At the HSE06@PBE level, tetragonal ordered W$_{0.5}$Mo$_{0.5}$O$_3$ (space group P4mm, #99) (biaxially strained by +2% in the (001) plane) shows a theoretical band gap of 1.76 eV.
According to MACE-MPA-0 (machine-learned potential), BeHgZn₂Te₄ (space group Pm) (biaxial ε_∥ = +1.5%, (001) plane) has an energy relative to the unstrained cell of 3.301 meV/atom and a mean in-plane stress, positive in tension of 1.182 GPa.
At the DFT-PBEsol level, CoZnS2 (space group Cm) shows a formation energy of -0.46 eV/atom.
At the DFT (LDA) level, monoclinic MnFeGe$_2$ (space group P2$_1$, #4) (under uniaxial strain of -0.8% in the [100] direction) shows a density of states within about 0.2 eV of the Fermi level of 0.888 states/eV per atom, a spin polarisation near the Fermi level of -44.95 % and a largest spin moment on one atom of 1.831 μB.
Experimentally, unstrained AgO4I (I41/a) has a volume of 14.51 Å³/atom (diffraction). At the vdW-DF-C09 level, AgO4I (space group I-42m) (+0.5% biaxial strain in the (001) plane) shows a volume of 15.4 Å³/atom.
At the PBE0@PBE level, rhombohedral LiAsF$_6$ (space group R-3, #148) ((0001)-plane biaxial strain: +1.6%, cell clamped out of plane) shows a theoretical smallest direct gap of 8.984 eV.
At the DFT-PBE level, Pb2SnTiO6 (space group R3m) (+1% biaxial strain in the (0001) plane) shows a theoretical smallest direct gap of 2.494 eV.
At the SevenNet-l3i5 (machine-learned potential) level, MnFeTi2O6 (space group R3) (at 1.5 GPa) shows a volume of 10.9 Å³/atom.